DFT results

PBE0 predicts that ruthenium diselenide (Pnnm) has a calculated minimum direct energy gap of 2.600 eV.
In the lab, BP (F-43m) shows a smallest direct gap of 4.25 eV (film, photo- and electroreflectance). PBE0 predicts that zinc-blende BP (F-43m) (at 5 GPa) has a calculated minimum direct energy gap of 5.093 eV.
As measured, MgF2 (P42/mnm) at ambient pressure has an optical gap of 11.8 eV (single crystal, approximate one-photon absorption edge). HSE06@PBE gives sellaite (magnesium fluoride) (at a pressure of 4 GPa) a calculated minimum direct energy gap of 9.548 eV.
Experiment gives SrS (NaCl type, Fm-3m) at ambient pressure a smallest direct gap of 4.83 eV (single crystal, 2 K, direct gap at X point). HSE06@PBE gives rocksalt strontium sulfide (at a pressure of 4 GPa) a calculated minimum direct energy gap of 3.844 eV.
As measured, unstrained SnO2 (P42/mnm) has a band gap of 3.5 eV (approximate). PBE+D3 predicts that rutile SnO2 (P42/mnm) (+1.5% biaxial strain in the (001) plane) has a calculated minimum direct energy gap of 0.662 eV.
When LiZnN (F-43m) is measured, the band gap is 1.98 eV (photoacoustic spectroscopy). GW (G0W0 from PBEsol) gives Nowotny–Juza lithium zinc nitride a calculated minimum direct energy gap of 1.482 eV.
Experiment gives MgZnO2 (alloy, P63mc) a band gap of 4.5 eV (film). PBE+D3(BJ) gives MgZnO2 (P4/mmm) (+4.5% shear strain between [001] and [100]) a calculated minimum direct energy gap of 2.641 eV.
Measurements on Ga2AlN3 (alloy, P63mc) find a band gap of 4.09 eV (film, photoluminescence peak). PBEsol+D3(BJ) predicts that Ga$_2$AlN$_3$ (P3m1) (biaxially strained by +2% in the (0001) plane, cell otherwise fixed) has a calculated minimum direct energy gap of 2.130 eV.
As measured, NaCl (Fm-3m) has a band gap of 9.0 eV (approximate, optical absorption). PBE gives rock-salt NaCl (Fm-3m) a calculated minimum direct energy gap of 4.982 eV.
HSE06 predicts that delta-HAlO$_2$ (Pmn2$_1$) has a calculated minimum direct energy gap of 7.980 eV.
GW (G0W0 from PBE) gives ScGaN$_2$ (R$\bar{3}$m) a calculated minimum direct energy gap of 4.021 eV.
r2SCAN predicts that rocksaline MgMoN$_2$ (at a pressure of 4 GPa) has a calculated minimum direct energy gap of 1.816 eV.
HSE06@PBE gives antifluorite potassium selenide a calculated minimum direct energy gap of 3.160 eV.
When AlN (P63mc) is measured, the band gap is 6.2 eV (adamantine, 300 K). PBE0@PBE predicts that aluminum nitride has a calculated minimum direct energy gap of 6.174 eV.
Experimentally, RbBr (Fm-3m) has a band gap of 7.2 eV (NaCl structure). PBE0@PBE gives rocksalt rubidium bromide (Fm$\bar{3}$m) a calculated minimum direct energy gap of 6.253 eV.
PBE gives zinc aluminate spinel a calculated minimum direct energy gap of 4.076 eV.
PBE gives YScGa$_2$N$_4$ (P4mm) a calculated minimum direct energy gap of 0.478 eV.
HSE06@PBE gives gamma-potassium nitrate (at a pressure of 16 GPa) a calculated minimum direct energy gap of 5.024 eV.
RPBE gives ScAlN$_2$ (P4/nmm) (+2.4% equibiaxial strain in (001)) a calculated minimum direct energy gap of 0.358 eV.
Experimentally, unstrained InBr (Cmcm) has a smallest direct gap of 2.33 eV (2 K, polarised reflection). HSE06@PBE gives indium(I) bromide (Cmcm) (lattice parameters set to InI values) a calculated minimum direct energy gap of 2.021 eV.
HSE06@PBE predicts that zinc-blende BeS (F-43m) (+1% uniaxial strain along [110], other dimensions held) has a calculated minimum direct energy gap of 6.762 eV.
GW (G0W0 from PBE) predicts that CdZnS2 (P-4m2) (at 0.5 GPa) has a calculated minimum direct energy gap of 2.416 eV.
GW (G0W0 from PBE) gives α-lithium aluminate (uniaxial [0001] strain of -4.5%) a calculated minimum direct energy gap of 9.396 eV.
Experimentally, B (amorphous) has a smallest direct gap of 1.38 eV (film, from spectral dependence of imaginary permittivity, optical constants). vdW-DF2 predicts that alpha-boron has a calculated minimum direct energy gap of 2.008 eV.
PBE gives HfSiC$_2$ (R3m) a calculated minimum direct energy gap of 1.277 eV.
GW (G0W0 from PBE) gives B1 calcium telluride (at a pressure of 2 GPa) a calculated minimum direct energy gap of 3.854 eV.
PBE predicts that dolomite CaMgC$_2$O$_6$ (at a pressure of 4 GPa) has a calculated minimum direct energy gap of 5.517 eV.
PBEsol predicts that 2H-CuAlO2 (P63/mmc) has a calculated minimum direct energy gap of 2.521 eV.
Measurements on unstrained AgBr (phase not stated) find a smallest direct gap of 4.44 eV (4.2 K, exciton peak plus binding energy, optical absorption). PBE0 gives silver bromide (Fm$\bar{3}$m) (lattice parameters set to AgCl values) a calculated minimum direct energy gap of 4.775 eV.
HSE06 predicts that KLaTe$_2$ (R$\bar{3}$m) has a calculated minimum direct energy gap of 2.836 eV.
When KF (Fm-3m) is measured, the band gap is 10.7 eV (rocksalt). HSE06@PBE predicts that KF (Fm-3m) has a calculated minimum direct energy gap of 8.413 eV.
In experiments on CsBr (Pm-3m), the band gap is 7.3 eV. LDA gives B2 cesium bromide a calculated minimum direct energy gap of 4.774 eV.